Computed values

crystal & space group & case & method & remark & result & expt. \\
\hline
SrCa₃Zn₆Ga₂ & R3m, #160 & - & PET-OMat-S (machine-learned potential) & - & bulk modulus B_0 31 GPa & - \\
TaCo₃S₄ & P4̄3m, #215 & constrained to the VCo₃S₄ lattice & DFT (r2SCAN) & - & minimum optical phonon frequency ω_min at the Γ point (imaginary modes negative) 109.1 cm⁻¹ & - \\
Tl₂BaPtO₄ & I4̄m2, #119 & - & MACE-MPA-0 (machine-learned potential) & without LO-TO splitting & highest Γ-point phonon frequency 502 cm⁻¹ & - \\
calcium orthostannate & Pbam, #55 & P = 9 GPa & DFT (LDA) & - & mean atomic volume 12 Å³/atom & Ca2SnO4 (Pbam) at ambient pressure: volume 13.02 Å³/atom (diffraction) \\